DFT results

With HSE06, we obtain for Al7InMn3PbTe16 (No. 1) a largest local moment of 4.52 μB and a spontaneous magnetization of 0.00 T. Calculations on Cu2PoO4 (I41/a) with r2SCAN yield a largest local moment of 0.60 μB, a spontaneous magnetization of 0.00 T and an energy of the lowest non-ferromagnetic order relative to the ferromagnetic state of -16 meV per magnetic atom. Calculations on Ag4Cu4Ga4GdIn3Se15Te (No. 1) with r2SCAN+rVV10 (remark: the magnetic order is undecided) yield a largest local moment of 6.99 μB, a spontaneous magnetization of 0.10 T and an energy of the lowest non-ferromagnetic order relative to the ferromagnetic state of -1 meV per magnetic atom. With r2SCAN, we obtain for Co3LaNi2 (No. 191) (remark: the magnetic order is undecided) a largest local moment of 1.80 μB, a spontaneous magnetization of 0.69 T, an abs((N_↑ − N_↓)/(N_↑ + N_↓)) at E_F of 65 % and an energy of the lowest non-ferromagnetic order relative to the ferromagnetic state of 1 meV per magnetic atom. Calculations on O28PaS4TcTe6 (No. 1) with r2SCAN+rVV10 (remark: the magnetic order is undecided) yield a largest local moment of 2.13 μB, a spontaneous magnetization of 0.08 T and an energy of the lowest non-ferromagnetic order relative to the ferromagnetic state of 0.0 meV per magnetic atom. With r2SCAN+U, we obtain for As16AuCo7O48 (No. 1) a largest local moment of 2.67 μB, a spontaneous magnetization of 0.06 T and an energy of the lowest non-ferromagnetic order relative to the ferromagnetic state of -6 meV per magnetic atom. With r2SCAN, we obtain for MnPt4 (I4/m) a largest local moment of 4.07 μB, a spontaneous magnetization of 0.00 T, an abs((N_↑ − N_↓)/(N_↑ + N_↓)) at E_F of 0.00 % and an energy of the lowest non-ferromagnetic order relative to the ferromagnetic state of -74 meV per magnetic atom. Calculations on Mn11Pt29 (No. 166) with r2SCAN yield a largest local moment of 4.13 μB, a spontaneous magnetization of 0.64 T, an abs((N_↑ − N_↓)/(N_↑ + N_↓)) at E_F of 11 % and an energy of the lowest non-ferromagnetic order relative to the ferromagnetic state of -62 meV per magnetic atom. With r2SCAN+U, we obtain for NiO4W (No. 113) a largest local moment of 1.68 μB, a spontaneous magnetization of 0.00 T and an energy of the lowest non-ferromagnetic order relative to the ferromagnetic state of -1 meV per magnetic atom. Measurements on NiO4W (P2/c) find an ordered moment of 2.25 μB (single crystal, for Ni, single-crystal neutron diffraction). With r2SCAN, we obtain for Ca6FIn2N (No. 225) (remark: the magnetic order is undecided) a largest local moment of 0.11 μB, a spontaneous magnetization of 0.03 T and an abs((N_↑ − N_↓)/(N_↑ + N_↓)) at E_F of 16 %. With r2SCAN, we obtain for CrSe2 (C2/m) (remark: the magnetic order is undecided) a largest local moment of 2.52 μB, a spontaneous magnetization of 0.00 T and an abs((N_↑ − N_↓)/(N_↑ + N_↓)) at E_F of 0.00 %. With r2SCAN, we obtain for TaCo (Pm-3m) a largest local moment of 1.69 μB, a spontaneous magnetization of 0.74 T, an abs((N_↑ − N_↓)/(N_↑ + N_↓)) at E_F of 32 % and an energy of the lowest non-ferromagnetic order relative to the ferromagnetic state of 47.7 meV per magnetic atom. With r2SCAN+U, we obtain for Mg3MnO4 (No. 65) a largest local moment of 4.22 μB, a spontaneous magnetization of 0.00 T and an energy of the lowest non-ferromagnetic order relative to the ferromagnetic state of -27 meV per magnetic atom. With r2SCAN+U, we obtain for Zn2NiFe3O8 (C2/m) a largest local moment of 4.00 μB, a spontaneous magnetization of 0.00 T and an energy of the lowest non-ferromagnetic order relative to the ferromagnetic state of -7 meV per magnetic atom. With r2SCAN, we obtain for Ba4MnO6 (No. 139) a largest local moment of 2.47 μB, a spontaneous magnetization of 0.00 T and an energy of the lowest non-ferromagnetic order relative to the ferromagnetic state of -48 meV per magnetic atom. With r2SCAN, we obtain for Al13Ca3Gd9N4O44Si7 (No. 5) (remark: the magnetic order is undecided) a largest local moment of 6.87 μB. Calculations on As2BaOTi2 (No. 123) with r2SCAN yield a largest local moment of 0.44 μB, a spontaneous magnetization of 0.00 T, an abs((N_↑ − N_↓)/(N_↑ + N_↓)) at E_F of 0.00 % and an energy of the lowest non-ferromagnetic order relative to the ferromagnetic state of -25 meV per magnetic atom. Calculations on Cd3Cu8GaGdGe3Se12Te4 (No. 8) with r2SCANh yield a largest local moment of 7.02 μB and a spontaneous magnetization of 0.10 T. Calculations on CaCu5O12V2 (No. 11) with r2SCAN (remark: the magnetic order is undecided) yield a largest local moment of 0.80 μB, a spontaneous magnetization of 0.00 T, an abs((N_↑ − N_↓)/(N_↑ + N_↓)) at E_F of 0.00 % and an energy of the lowest non-ferromagnetic order relative to the ferromagnetic state of -24 meV per magnetic atom. With r2SCAN, we obtain for KN18Si6W7 (No. 12) (remark: the magnetic order is undecided) a largest local moment of 0.38 μB, a spontaneous magnetization of 0.03 T, an abs((N_↑ − N_↓)/(N_↑ + N_↓)) at E_F of 65 % and an energy of the lowest non-ferromagnetic order relative to the ferromagnetic state of 0.0 meV per magnetic atom. With r2SCAN, we obtain for TiMnP (Pnma) a largest local moment of 2.33 μB, a spontaneous magnetization of 0.61 T, an abs((N_↑ − N_↓)/(N_↑ + N_↓)) at E_F of 54 % and an energy of the lowest non-ferromagnetic order relative to the ferromagnetic state of 38 meV per magnetic atom. Calculations on IrK3O5 (No. 1) with r2SCAN yield a largest local moment of 0.61 μB, a spontaneous magnetization of 0.00 T and an energy of the lowest non-ferromagnetic order relative to the ferromagnetic state of -6 meV per magnetic atom. With r2SCAN, we obtain for B2Mn2Si (No. 65) a largest local moment of 2.34 μB, a spontaneous magnetization of 0.00 T, an abs((N_↑ − N_↓)/(N_↑ + N_↓)) at E_F of 0.00 % and an energy of the lowest non-ferromagnetic order relative to the ferromagnetic state of -185 meV per magnetic atom. With r2SCAN, we obtain for Co16Lu15Ni17 (No. 166) (remark: the magnetic order is undecided) a largest local moment of 1.83 μB, a spontaneous magnetization of 0.36 T, an abs((N_↑ − N_↓)/(N_↑ + N_↓)) at E_F of 34 % and an energy of the lowest non-ferromagnetic order relative to the ferromagnetic state of 0.0 meV per magnetic atom. With r2SCAN, we obtain for Hf2La3O12Ru2Sr (No. 1) (remark: the magnetic order is undecided) a largest local moment of 0.50 μB, a spontaneous magnetization of 0.04 T and an energy of the lowest non-ferromagnetic order relative to the ferromagnetic state of 1 meV per magnetic atom. With r2SCAN, we obtain for FeNi3 (No. 194) a largest local moment of 3.17 μB, a spontaneous magnetization of 1.41 T, an abs((N_↑ − N_↓)/(N_↑ + N_↓)) at E_F of 60 % and an energy of the lowest non-ferromagnetic order relative to the ferromagnetic state of 87 meV per magnetic atom. As measured, FeNi3 (Cu3Au type, Pm-3m) has an ordered moment of 2.99 μB (for Fe, ordered state). As measured, FeNi3 (Pm-3m) has a saturation magnetisation of 1.21 T (aged for maximum atomic ordering, approximate value). With r2SCAN, we obtain for As3Co4Ge (No. 6) (remark: the magnetic order is undecided) a largest local moment of 0.17 μB, a spontaneous magnetization of 0.05 T, an abs((N_↑ − N_↓)/(N_↑ + N_↓)) at E_F of 49 % and an energy of the lowest non-ferromagnetic order relative to the ferromagnetic state of 1 meV per magnetic atom. With r2SCAN, we obtain for Ca5Mn11BeZnP12 (P1) a largest local moment of 3.87 μB, a spontaneous magnetization of 0.00 T and an energy of the lowest non-ferromagnetic order relative to the ferromagnetic state of -393 meV per magnetic atom. Calculations on GaN9Sc9 (No. 123) with r2SCAN (remark: the magnetic order is undecided) yield a largest local moment of 0.07 μB, a spontaneous magnetization of 0.01 T and an abs((N_↑ − N_↓)/(N_↑ + N_↓)) at E_F of 15 %. Calculations on Ce6O12Sr (No. 148) with r2SCAN yield a largest local moment of 0.33 μB, a spontaneous magnetization of 0.08 T, an abs((N_↑ − N_↓)/(N_↑ + N_↓)) at E_F of 100 % and an energy of the lowest non-ferromagnetic order relative to the ferromagnetic state of 5 meV per magnetic atom. With HSE06, we obtain for NiO3Ti (No. 161) a largest local moment of 1.69 μB, a spontaneous magnetization of 0.00 T and an energy of the lowest non-ferromagnetic order relative to the ferromagnetic state of -6 meV per magnetic atom. In experiments on NiO3Ti (ilmenite, R-3), the ordered moment is 2.25 μB (for Ni). In experiments on NiO3Ti (R-3), the saturation moment per atom is 0.446 μB (in a saturating field, 1.5 K, pulsed-field magnetisation). With r2SCAN+U, we obtain for Mo3O11Y (No. 4) (remark: the magnetic order is undecided) a largest local moment of 0.83 μB, a spontaneous magnetization of 0.05 T and an energy of the lowest non-ferromagnetic order relative to the ferromagnetic state of 0.0 meV per magnetic atom.